{"formula": "ordered Mg0.8Cd0.2O(010)", "sg": "No. 71", "case": "4.3 Å thick film", "xc": "LDA", "⟨d_NN⟩ [Å]": 2.103, "distance between the top and bottom atomic planes of the slab [Å]": 2.682, "shortest interatomic distance d_min [Å]": 2.066}
{"formula": "LaTe3", "sg": "Cmcm", "case": "sheet, 2 layers", "xc": "vdW-DF-C09", "remark": "doubtful", "DOS within ~0.2 eV of E_F [states/eV per atom]": 0.277}
{"formula": "ordered Mg0.5Zn0.5O(10-10)", "sg": "No. 166", "case": "5.2 Å thick film", "xc": "HSE06@PBE", "calculated direct band gap [eV]": 2.295, "measured": "Mg0.5Zn0.5O (alloy, P63mc): band gap 4.5 eV (film)"}
{"formula": "LaCu2Si2", "sg": "No. 139", "case": "Ge_Si, 1 in every 10 substituted", "xc": "PBE", "DOS within ~0.4 eV of E_F [states/eV per atom]": 0.288}